Simulation summary

| crystal | space group | functional | remark | magnetization M [μ_B/atom] | experiment |
|---|---|---|---|---|---|
| Co3YB2 | P6/mmm, No. 191 | LAK | in its own antiferromagnetic order | 0.00 | - |
| C15 Rh2Sm | - | HSE06 | 4f moments left out | 0.00 | saturation moment per atom = 0.11 μB (polycrystal, 2 K, vibrating sample magnetometry at 5 T) |
| Heusler Ru2MnSi | Fm-3m | revPBE+D3 | in its own antiferromagnetic order | 0.00 | - |
| mullite-type Mn2BiO5 | - | PBEsol | in its own antiferromagnetic order | 0.00 | - |